DFT results

[PBE] Sc₃MgB₂O₄ (R3m): cell volume per atom = 12 A^3/atom
[r²SCAN+rVV10] CdCs₃Br₅ (I4/mcm): cell volume per atom = 39 A^3/atom [observed: volume = 40.29 Å³/atom (diffraction)]
[r²SCAN0] Rb3YCl6 (R-3): cell volume per atom = 35 A^3/atom
[r²SCAN+rVV10] CsAg2F5 (I41md): cell volume per atom = 19 A^3/atom
[r²SCAN+U] iron sesquioxide (Fe₂O₃) (P3̄1c): cell volume per atom = 10 A^3/atom [observed: Fe2O3 (R-3c): volume = 10.04 Å³/atom (diffraction)]
[r²SCAN] Cs2NiO3 (C2/c): cell volume per atom = 25 A^3/atom
[PBE] LuCs₂Cl₅ (Cmcm): cell volume per atom = 39 A^3/atom
[HSE06] ordered Cs₀.₅K₀.₅F (Fd3̄m): cell volume per atom = 23 A^3/atom
[r²SCAN] Nb₂BaCsS₆ (P3̄m1): cell volume per atom = 26 A^3/atom
[r²SCAN+U] Fe₃CoO₆ (P1): cell volume per atom = 11 A^3/atom
[r²SCAN] AlLi₂NaF₆ (R3): cell volume per atom = 10 A^3/atom
[r²SCAN] NiSr₂H₅ (Pmn2₁): cell volume per atom = 13 A^3/atom
[r²SCAN] Ni₂HgSbTe₂ (P6₃/mmc): cell volume per atom = 24 A^3/atom
[r²SCAN] FeTa₂B₇ (R3̄m): cell volume per atom = 8 A^3/atom
[r²SCAN] 6R-CaGe2 (R-3m): cell volume per atom = 23 A^3/atom
[r²SCAN] MnY₂Si₂ (Ibam): cell volume per atom = 22 A^3/atom
[r²SCAN] WHfO₄ (P2₁/c): cell volume per atom = 12 A^3/atom
[r²SCAN+U] alpha-silver vanadium trioxide: cell volume per atom = 14 A^3/atom [observed: volume = 14.08 Å³/atom (diffraction)]
[r²SCAN] CuMn₃BaP₃ (Cmmm): cell volume per atom = 19 A^3/atom
[PBE] rhombohedral dichromium triselenide: cell volume per atom = 20 A^3/atom [observed: volume = 19.49 Å³/atom (diffraction)]
[PBE] Co₅Li (C2/m): cell volume per atom = 11 A^3/atom
[r²SCAN] PbLu₃B (Pm3̄m): cell volume per atom = 23 A^3/atom
[r²SCAN] CaMn2O4 (Fdd2): cell volume per atom = 12 A^3/atom [observed: CaMn2O4 (Pbcm): volume = 10.64 Å³/atom (2 K, diffraction)]
[r²SCAN] cubic perovskite EuCsF₃: cell volume per atom = 22 A^3/atom
[r²SCAN+rVV10] MnUCN (Pnma): cell volume per atom = 12 A^3/atom
[PBE] PtRb₄Ge₄ (I4̄): cell volume per atom = 40 A^3/atom
[PBE] Lu₂SCl₄ (P1̄): cell volume per atom = 28 A^3/atom
[r²SCAN] iron metagermanate clinopyroxene: cell volume per atom = 11 A^3/atom [observed: volume = 11.36 Å³/atom (diffraction)]
[r²SCANh] K2LiScP2 (P-4m2): cell volume per atom = 25 A^3/atom
[r²SCAN+rVV10] In₂Fe₃Ag₅S₁₀ (Pm): cell volume per atom = 22 A^3/atom
[PBE] gadolinium hexaboride (GdB₆) (Pm3̄m): cell volume per atom = 10 A^3/atom [observed: volume = 9.93 Å³/atom (diffraction)]
[r²SCAN] Zr2Fe (I4/mcm): cell volume per atom = 19 A^3/atom [observed: volume = 19.01 Å³/atom (diffraction)]